[GGA-PBEsol] L10 NiCu (P4/mmm): formation energy = 0.05 eV per atom
[LDA] A-lanthanum oxide, -2.4% uniaxial strain along [0001] (remark: doubtful): hole mass (harmonic mean over directions) = 1.713 m_e
[HSE06@PBE] LiBaF3 (Pm-3m), +3% uniaxial strain along [001]: theoretical band gap = 8.65 eV; vs measured: unstrained LiBaF3 (Pm-3m): optical gap 10.08 eV (single crystal, VUV absorption edge)
[GGA-PBE] ordered AlP0.5As0.5 (P3m1, no. 156), +1.2% biaxial strain in the (0001) plane: energy relative to the unstrained cell = 3.305 meV/atom, mean in-plane stress, positive in tension = 1.957 GPa
[GGA-PBEsol] MoVC2 (R3m): lowest optical phonon at the zone centre (negative if imaginary) = 120.3 cm⁻¹
[r²SCAN] ZrN (zirconium nitride) (Fm-3m, no. 225), on the lattice of ZrC: electron-phonon coupling constant λ = 1.098, electrons' mean free path at 300 K = 3.211 nm; vs measured: unstrained ZrN (Fm-3m): electron–phonon coupling constant 0.67
[rev-vdW-DF2] BN (boron nitride) (P-6m2, no. 187), -3% biaxial strain in the (0001) plane: elastic constant C11 = 1069 GPa, elastic constant C12 = 324.3 GPa, elastic constant C13 = 17.25 GPa, elastic constant C33 = 38.45 GPa, elastic constant C44 = -12.77 GPa
[PET-MAD-S 1.6 (machine-learned potential)] CaSiF6 (calcium hexafluorosilicate) (Fm-3m, no. 225): lowest optical phonon at the zone centre (negative if imaginary) = -36.61 cm⁻¹